First-principles data

Crystal, Space group, Case, Functional, Remark, Calculated band gap [eV], experiment
YTeF, P6₃mc, -, HSE06, -, 2.2, -
Ni₄TaHfSi₄, Cmmm, -, HSEsol, -, 0.0, -
Ge₃SeTe₂, Immm, -, MVS, doubtful: the gap is so narrow that the bands may be crossed or inverted, 0.1, -
HfTiSb, I4/mmm, -, MS2, -, 0.0, -
BiPb₂YO₆, C2/m, -, HSE06, -, 2.6, -
Al₂Ga₄P₅Sb, P3m1, -, HSE06, -, 0.4, -
PdMoTi₄, P4/mmm, -, LDA, -, 0.0, -
PdNi₂Sc₉, Immm, -, HSE06, -, 0.0, -
cotunnite HfO₂, Pnma, under uniaxial strain of -2% in the [010] direction, HSE06, -, 4.7, unstrained HfO2 (phase not stated): band gap = 5.8 eV (approximate)
HHgOF, Pnma, -, DD-RSH-CAM, -, 3.7, -
Nb6MoZn, I4/mmm, -, PBEsol, -, 0.0, -
ZnSiN₂, R3̄m, at 2 GPa, HSE06@PBE, -, 3.7, -
A15 PtTi₃, -, -2% isotropic strain within the (111) plane, r²SCAN, -, 0.0, "unstrained PtTi3 (Pm-3n): band gap = 0 eV (a metal, no gap)"
InYSe₂, R3̄m, -, PBEsol, -, 0.4, -
Al3B2As5, Imm2, -, evGW0@PBEsol, -, 1.5, -
PdY, Cmcm, -, HSE03, -, 0.0, -